Simulation summary

Ta2Ti3Ni (space group R-3m, No. 166) | mBEEF | calculated energy gap: 0.00 eV
HfZr2S3Se3 (space group P3m1, No. 156) | rVV10 | stiffness matrix element C33: 42.94 GPa | stiffness matrix element C44: 10.29 GPa | ν_VRH: 0.241 | mh* (harmonic average over directions): 0.322 m_e
selenium (space group P3_121, No. 152), +2.25% shear strain between [11-20] and [0001] | PET-OMat-S+D3(BJ) (machine-learned potential) | average κL at room temperature: 2.693 W/m-K | phonon thermal conductivity κph in the plane normal to c at room temperature: 1.729 W/m-K | lattice thermal conductivity in the c direction at room temperature: 4.620 W/m-K | mean phonon thermal conductivity κph at room temperature, excluding phonon-isotope scattering: 2.739 W/m-K; vs measured: unstrained Se (P3121): thermal conductivity 2 W/(m K) (298 K); unstrained Se (P3221): thermal conductivity 4.52 W/(m K) (along c, 300 K, recommended value from a compilation of measurements); unstrained Se (gray, P3121): thermal conductivity 1.31 W/(m K) (in the basal plane, 300 K)
LaFeGe3 (space group I4mm, No. 107) | r2SCAN+rVV10 | density of states within about 0.2 eV of the Fermi energy: 0.477 states/eV per atom
MoPt4 (space group I4/m, No. 87), -1% biaxial strain in the (001) plane | PET-OMat-S (machine-learned potential) | lowest zone-centre optic mode frequency (negative when imaginary): 111.1 cm-1
Rb2NaCaF6 (space group Fm-3m, No. 225), at 6 GPa | DFT-LDA (remark: doubtful: a missing or small moment may come from starting with too little spin, or none) | calculated energy gap: 0.00 eV
TiPt8 (space group I4/mmm, No. 139) | r2SCAN-L | volume per atom: 15.5 Å³/atom; vs measured: volume 14.96 Å³/atom (diffraction)
Zr2Ru3Sn (space group P-3m1, No. 164) | DFT (PBEsol) | lowest zone-centre optic mode frequency (negative when imaginary): 158.2 cm-1
YAu5As (space group P4/mmm, No. 123) | DFT-LDA (remark: doubtful: it includes the strain energy of another functional's geometry) | ΔEf: -0.24 eV/atom
PbGe4C (space group P3m1, No. 156) | PET-MAD-S 1.6 (machine-learned potential) | lowest zone-centre optic mode frequency (negative when imaginary): 31.86 cm-1
Co2Ni3Ag (space group P4/mmm, No. 123) | EAM (force field) | volume per atom: 12.2 Å³/atom
HfMo2TiN2 (space group Pm, No. 6) | HSE06 hybrid DFT | calculated energy gap: 0.00 eV
Pt2Ge (space group P63/mmc) | HSE06 hybrid DFT | calculated energy gap: 0.00 eV
KNa2Au3SbP (space group R3m, No. 160), -1.6% biaxial strain in the (0001) plane | r2SCAN meta-GGA (remark: without LO-TO splitting) | highest Γ-point phonon frequency: 326 cm-1
CaYSi2 (space group Amm2, No. 38) | r2SCAN meta-GGA | volume per atom: 22.5 Å³/atom
AgIn2SbTe2 (space group I-4m2) | rev-vdW-DF2 | ΔEf: -0.22 eV/atom